First-principles data

r²SCAN gives Ca4GeTe3S2 (P1) a mh* (harmonic average over directions) of 0.644 m0, a median energy of optical excitations of 4.771 eV and a mixing energy relative to Ca4GeS5 and Ca4GeTe5 in the I4 structure of 54.52 meV/atom.

r²SCAN+D3(BJ) predicts that an ultrathin sheet of BiSbTe3 (remark: doubtful) has an electron affinity of 4.34 eV.

MS0 gives rhodium substituting for scandium in thortveitite (Sc2Si2O7) (1 of 8 replaced) a computed largest eigenvalue gap in the neighborhood of the Fermi level of 3.062 eV and a computed ε(lowest unoccupied) − ε(highest occupied) of 3.062 eV.

HSE06 predicts that Pd2Ni (I4/mmm) has a N(E) within ~0.2 eV of EF of 0.288 states/eV per atom, a spin polarisation of the electronic states near the Fermi level of -34.03 % and a highest spin magnetic moment among all atomic sites of 1.322 Bohr magnetons.

MACE-MPA-0 (machine-learned potential) predicts that a Ta3Al2(100) slab (P4/mbm) (6.9 Å thin film) has a surface energy per unit area of 2.35 J/m2.

PBEsol gives BaAgIn6 (P4/mmm) a N(E) within ~0.4 eV of EF of 0.331 states/eV per atom.

HISS predicts that IrCo (I41/amd) has a total magnetic moment per atom of 1.03 Bohr magnetons per atom.

HSE06 predicts that Hg substituting for Au in KAuC2 (P4/mmm) (1 in 8) (remark: doubtful) has a ΔE_sub of 1.69 eV.

MACE-MPA-0 (machine-learned potential) gives antimony substituting for calcium in RbCaH2F (P4/mmm) (1 of 6 replaced) a ΔE_sub of 4.10 eV.

HSE06 gives Pb2FeNbO6 (Fm-3m) a computed band gap Eg of 2.49 eV. As measured, PbFe0.5Nb0.5O3 (perovskite, Cm) has a band gap of 2.55 eV (powder, UV-Vis spectroscopy).

vdW-DF2 predicts that the (11-20) surface of Ga3B2P3Sb2 (R3m) (5.6 Å film) (remark: doubtful: it includes the strain energy of another functional's geometry) has a surface energy per unit area of 0.37 J/m2.

r²SCAN gives Y2Cr2C3 (C2/m) a N(E) within ~0.4 eV of EF of 0.579 states/eV per atom.

r²SCAN+SOC gives ordered In0.4Al0.6P0.2As0.8 (Cm) (remark: doubtful: it includes the strain energy of another functional's geometry) an E_f of -0.54 eV atom⁻¹.

r²SCAN predicts that cobalt substituting for platinum (site 4 of 4) in ScFe2Pt9 (P4/mmm) (11.1% Co-doped) (remark: not the ground state) has a N(E) within ~0.4 eV of EF of 0.548 states/eV per atom, a spin polarisation of the electronic states near the Fermi level of -10.26 %, a total spin magnetic moment of the cell of 11.37 Bohr magnetons and a highest spin magnetic moment among all atomic sites of 3.621 Bohr magnetons.

HSE06 predicts that Ru2CoNi3 (P3m1) (remark: doubtful: it includes the strain energy of another functional's geometry) has an E_f of 0.05 eV atom⁻¹.

LDA predicts that a Sc2Cu2Sn(100) slab (P4/mbm) (10.6 Å thin film) (remark: doubtful: it includes the strain energy of another functional's geometry) has a surface energy per unit area of 1.67 J/m2.